DFT results

rhombohedral RbGeI₃; r²SCAN+rVV10; volume 41 Å³ per atom [experimental value: RbGeI3 (Pm-3m): volume 43.07 Å³/atom (diffraction)]
Ge2SeI2 (space group Cm); r²SCAN+rVV10; volume 30 Å³ per atom
rhombohedral YOF (space group R-3m); DFT-HSE06; volume 13 Å³ per atom [experimental value: volume 13.10 Å³/atom (diffraction)]
orthorhombic Nb₂Cd (space group Fmmm); r²SCAN+rVV10; volume 19 Å³ per atom
Janus SnSeS (space group P3m1); r²SCAN+rVV10; volume 25 Å³ per atom
tetragonal YCu₂Si₂ (space group I4/mmm); DFT-r2SCAN; volume 16 Å³ per atom
orthorhombic Cs₂O₂ (space group Immm); DFT-HSE06; volume 27 Å³ per atom [experimental value: volume 26.11 Å³/atom (diffraction)]
trigonal Ag₅AlO₂ (space group P-3m1); DFT-r2SCAN; volume 14 Å³ per atom